Task: estimate the hybrid DFT (HSE06) result for MgZr$_{2}$Ti (110) (space group No. 123) (4.3 Å thin film).
Answer: workfunction 3.53 eV

Q: What does hybrid DFT (HSE06) give for Ca$_{2}$MgPt$_{2}$ (100) (space group No. 71) (4.3 Å thin film)?
A: The workfunction is 3.28 eV.

Q: What does DFT (r2SCAN) give for a 2D form of vanadium diselenide (space group No. 194) (2L) (remark: doubtful)?
A: The workfunction is 5.35 eV.
In the lab, VSe2 (P-3m1) shows a work function of 5 eV (film, 1 layer, 300 K, synchrotron photoemission).

Task: estimate the DFT (LDA) result for HfNiGe (010) (space group No. 62) (5.7 Å thin film).
Answer: workfunction 4.66 eV

Q: What does DFT-PBEsol give for the (10-10) surface of TaIrRh (space group P63/mmc) (11.4 Å film)?
A: The workfunction is 4.02 eV.

Task: estimate the r²SCAN+D3(BJ) result for SrZnIn$_{2}$Sn (100) (space group No. 107) (4.7 Å thin film).
Answer: workfunction 3.99 eV

Task: estimate the rev-vdW-DF2 result for YRh$_{2}$Bi$_{2}$ (010) (space group No. 59) (4.7 Å thin film).
Answer: workfunction 3.73 eV

Q: What does DFT-PBEsol give for a (10$\bar{1}$0)-oriented slab of LuAgSn (thickness ≈ 8 Å)?
A: The workfunction is 4.60 eV.